Calculated properties

monoclinic LiRbH2Br2Cl2 in C2, uniaxial strain ∥ [010]: +2.4%, transverse dimensions constant
functional: HSE06 hybrid DFT
effective mass of electrons: 0.44 m_0

Nb3Pd4Si4 in Immm
functional: HSE06 hybrid DFT
volume per atom: 15 Å³/atom

hexagonal AlZnLa in P6_3mc
functional: r2SCAN meta-GGA
computed VBM–CBM gap: 0.0 eV

orthorhombic Ni2TiHfSi2 in Amm2
functional: r2SCAN meta-GGA
E_f: -0.3 eV/atom

cubic Sc4PbBaO8 in F-43m
functional: SevenNet-0 (machine-learned potential)
lowest optical phonon frequency at Γ (imaginary shown as negative): 92.18 cm^-1

tetragonal MgSb2O6 in P-42_1m
functional: SCAN
E_f: -1.9 eV/atom
experiment: MgSb2O6 (bystromite (tetragonal), P42/mnm): formation enthalpy = -1743 kJ/mol (powder, 298.15 K, high-temperature oxide melt solution calorimetry)

rhombohedral Ta6C3N in R3
functional: DFT (PBEsol)
electronic density of states near the Fermi level (within about 0.2 eV): 0.465 states/eV per atom

trigonal Ge3Sn4 in P-3m1
functional: r2SCAN meta-GGA
E_f: 0.3 eV/atom

monoclinic C6H6Te6 in P2_1/c
functional: rVV10
lowest optical phonon frequency at Γ (imaginary shown as negative): 17.02 cm^-1

monoclinic Cu4CaSrO6 in P2_1/m
functional: r2SCAN meta-GGA
bulk elastic modulus: 62 GPa

rhombohedral AuSr2P in R3m
functional: WC
remark: doubtful: it includes the strain energy of another functional's geometry
E_f: -0.8 eV/atom

orthorhombic Sn2U in Cmmm
functional: DFT (PBEsol)
volumetric mass density: 10.95 g/cm³
average distance from each atom to its closest neighbor: 3.118 angstrom
a: 4.374 angstrom
lattice parameter b: 14.31 angstrom
unit-cell edge length c: 4.610 angstrom
average distance from the Sn site to its 12 nearest neighbors: 3.243 angstrom

Hf2MnFe3 in R-3m
functional: PET-OMat-S (machine-learned potential)
remark: without LO-TO splitting
highest phonon wavenumber at q = 0 (without LO–TO splitting): 335 cm^-1

tetragonal PbAlAgTe4 in I-4
functional: optB88-vdW
remark: doubtful: it includes the strain energy of another functional's geometry
E_f: -0.2 eV/atom

tetragonal Cd8RhU2 in P4/mmm
functional: HSE06 hybrid DFT
remark: doubtful: it includes the strain energy of another functional's geometry
E_f: 0.1 eV/atom

tetragonal Ga2Ag2Y in I4/mmm, under 5 GPa
functional: r2SCAN meta-GGA
volume strain εV: -4.729 %